Simulation summary

Crystal  Space group  measured  Functional  Remark  Result
LaCo<sub>2</sub>Zn<sub>2</sub>  I4/mmm  -  PBE  -  maximum local magnetic moment 0.82 Bohr magnetons; μ<sub>0M</sub> 0.00 T; unsigned degree of spin polarisation at E<sub>F</sub> 0.0 %; energy by which FM order is favored over the best competing order -12 meV per magnetic atom
VSiF<sub>6</sub>  R-3  -  r2SCAN+U  the magnetic order is undecided  maximum local magnetic moment 2.31 Bohr magnetons; μ<sub>0M</sub> 0.38 T; energy by which FM order is favored over the best competing order 0.1 meV per magnetic atom
Eu<sub>3</sub>FeO<sub>6</sub>  Cmc2<sub>1</sub>  -  r2SCAN  the magnetic order is undecided  maximum local magnetic moment 5.96 Bohr magnetons; μ<sub>0M</sub> 1.07 T; energy by which FM order is favored over the best competing order -4 meV per magnetic atom
Li2CoSnO4  P2/c  -  r2SCAN+U  -  maximum local magnetic moment 2.61 Bohr magnetons; μ<sub>0M</sub> 0.00 T; energy by which FM order is favored over the best competing order -1 meV per magnetic atom
ScZr2Sb  P42/mmc  -  r2SCAN  -  maximum local magnetic moment 0.07 Bohr magnetons; μ<sub>0M</sub> 0.01 T; unsigned degree of spin polarisation at E<sub>F</sub> 0.0 %; energy by which FM order is favored over the best competing order 0.0 meV per magnetic atom
RuSF<sub>3</sub>  Cc  -  r2SCAN  -  maximum local magnetic moment 1.03 Bohr magnetons; μ<sub>0M</sub> 0.00 T; energy by which FM order is favored over the best competing order -56 meV per magnetic atom
Ni3GeH  Pm-3m  -  r2SCAN  the magnetic order is undecided  maximum local magnetic moment 0.06 Bohr magnetons; μ<sub>0M</sub> 0.04 T; unsigned degree of spin polarisation at E<sub>F</sub> 5 %; energy by which FM order is favored over the best competing order 0.0 meV per magnetic atom
BiMnO3  C2/c  saturation moment per atom = 0.72 μB (monoclinic perovskite); BiMnO3 (monoclinic perovskite, C2): ordered moment = 3.2 μB (for Mn, 20 K, neutron powder diffraction)  r2SCAN+U+rVV10  -  maximum local magnetic moment 3.41 Bohr magnetons; μ<sub>0M</sub> 0.76 T; energy by which FM order is favored over the best competing order 31 meV per magnetic atom
EuIrAl<sub>4</sub>Si<sub>2</sub>  P4/mmm  saturation moment per atom = 0.875 μB (tetragonal ordered KCu4S3-type, single crystal, 2 K, isothermal magnetization)  PBE  -  maximum local magnetic moment 6.71 Bohr magnetons; μ<sub>0M</sub> 0.00 T; unsigned degree of spin polarisation at E<sub>F</sub> 0.0 %; energy by which FM order is favored over the best competing order -1 meV per magnetic atom
Tl<sub>4</sub>VCl<sub>6</sub>  Im-3m  -  r2SCAN+U+rVV10  the magnetic order is undecided  maximum local magnetic moment 2.50 Bohr magnetons; μ<sub>0M</sub> 0.00 T; energy by which FM order is favored over the best competing order 0.0 meV per magnetic atom
Na<sub>2</sub>MgFeO<sub>4</sub>  P2/c  -  r2SCAN+U  -  maximum local magnetic moment 3.36 Bohr magnetons; μ<sub>0M</sub> 0.00 T; energy by which FM order is favored over the best competing order -21 meV per magnetic atom
Gd<sub>3</sub>Cu<sub>3</sub>Sb<sub>4</sub>  I-43d  -  r2SCAN+rVV10  -  maximum local magnetic moment 7.06 Bohr magnetons; μ<sub>0M</sub> 0.37 T; energy by which FM order is favored over the best competing order -8 meV per magnetic atom
Cs<sub>4</sub>CoO<sub>2</sub>Te  Immm  -  r2SCAN+rVV10  -  maximum local magnetic moment 1.99 Bohr magnetons; μ<sub>0M</sub> 0.00 T; energy by which FM order is favored over the best competing order -157 meV per magnetic atom
La<sub>2</sub>FeAlO<sub>6</sub>  R-3  -  r2SCAN  -  maximum local magnetic moment 3.91 Bohr magnetons; μ<sub>0M</sub> 0.00 T; energy by which FM order is favored over the best competing order -17.4 meV per magnetic atom
ScCoH<sub>4</sub>  Cmcm  -  r2SCAN  -  maximum local magnetic moment 1.01 Bohr magnetons; μ<sub>0M</sub> 0.00 T; unsigned degree of spin polarisation at E<sub>F</sub> 0.0 %; energy by which FM order is favored over the best competing order -60.8 meV per magnetic atom
K<sub>6</sub>FeCrS<sub>6</sub>  Cm  -  r2SCAN  -  maximum local magnetic moment 3.46 Bohr magnetons; μ<sub>0M</sub> 0.00 T; energy by which FM order is favored over the best competing order -116 meV per magnetic atom